When CuGa2O4 (Fd-3m) is measured, the formation enthalpy is -1228 kJ/mol (298 K). r²SCAN+U+rVV10 predicts that copper(II) gallate (P21/m, no. 11) has an E_form of -1.77 eV atom⁻¹. Experiment gives NbNi3 (Pmmn) a formation enthalpy of -130 kJ/mol (give or take 0.049, by calorimetry). r2SCAN gives δ-NbNi3 an E_form of -0.28 eV atom⁻¹. When HfO2 (phase not stated) is measured, the formation enthalpy is -273.6 kcal/mol (298.15 K, combustion calorimetry). HSE06+D3 gives HfO2 (P63/mmc) an E_form of -2.78 eV atom⁻¹. r2SCAN gives GaIr2 (P4/mmm, no. 123) an E_form of -0.20 eV atom⁻¹. r²SCANh predicts that In7O24PdY8 (P-1, no. 2) has an E_form of -2.74 eV atom⁻¹. r²SCAN+rVV10 predicts that Al3AuP2Te2 (P-4m2, no. 115) has an E_form of -0.46 eV atom⁻¹. r²SCAN+rVV10 predicts that Sb3Se3Te (I-43m, no. 217) has an E_form of -0.15 eV atom⁻¹. r2SCAN predicts that HfNi4Zn (F-43m, no. 216) has an E_form of -0.40 eV atom⁻¹. r2SCAN gives Ti8Al2Pb3N4 (Pm) an E_form of -1.03 eV atom⁻¹. r2SCAN predicts that Li2O3Ta (Immm, no. 71) has an E_form of -2.57 eV atom⁻¹. r²SCAN+rVV10 gives Ir3Ru2Sb5Te5 (Pc, no. 7) an E_form of -0.43 eV atom⁻¹. PBEsol predicts that CrB-type ScSi (Cmcm) has an E_form of -0.91 eV atom⁻¹. r2SCAN gives Sc3Se2Si (C2/c, no. 15) an E_form of -1.54 eV atom⁻¹. HSE06 predicts that Sn2Ta2O7 (I-42d) has an E_form of -2.21 eV atom⁻¹. r2SCAN gives KW19N30 (P-62m) an E_form of -0.49 eV atom⁻¹. r2SCAN predicts that AlMg4O48RbSi16V4 (P-1, no. 2) has an E_form of -2.91 eV atom⁻¹. HSE06 gives AcWN3 (Amm2) an E_form of -1.00 eV atom⁻¹. Measurements on PbCrO4 (P21/c) find a formation enthalpy of -930.9 kJ/mol, or -1.608 eV/atom (298.15 K). r2SCAN predicts that lead chromate (I41/amd, no. 141) has an E_form of -1.76 eV atom⁻¹. r²SCAN+rVV10 predicts that Al2Cu2HTe4 (C2, no. 5) (treated as non-magnetic) has an E_form of -0.23 eV atom⁻¹. HSE06 gives AgBr3Cd (R-3, no. 148) an E_form of -0.80 eV atom⁻¹. r2SCAN predicts that O6PbSrTaY (R3, no. 146) has an E_form of -3.03 eV atom⁻¹. r2SCAN predicts that CoNi2Ta (I4/mmm, no. 139) has an E_form of -0.23 eV atom⁻¹. r2SCAN predicts that ZrGa3 (I4/mmm) has an E_form of -0.50 eV atom⁻¹. r2SCAN predicts that AgInGeS4 (Pna21) has an E_form of -0.49 eV atom⁻¹. r2SCAN gives GaMgPt2 (I4/mmm, no. 139) an E_form of -0.80 eV atom⁻¹. HSE06 predicts that Al2GeMgTe3Zn (Pmm2, no. 25) has an E_form of -0.54 eV atom⁻¹. r²SCAN+U+rVV10 predicts that maricite-type AgMnO4V has an E_form of -1.87 eV atom⁻¹. r2SCAN gives Cs2Br (P42/mnm) an E_form of -1.29 eV atom⁻¹. r²SCAN+rVV10 gives AgCl6CuRe (P21, no. 4) an E_form of -0.80 eV atom⁻¹. r²SCAN+rVV10 gives Br6Cu2Re (P21/c, no. 14) an E_form of -0.37 eV atom⁻¹. Experiment gives Bi2WO6 (Pca21) a formation enthalpy of -1441 kJ/mol (oxide-melt solution calorimetry). HSE06 gives BWO (Aea2, no. 41) an E_form of -1.65 eV atom⁻¹. r2SCAN predicts that Mg50Y3Zr (P3m1, no. 156) has an E_form of 0.01 eV atom⁻¹.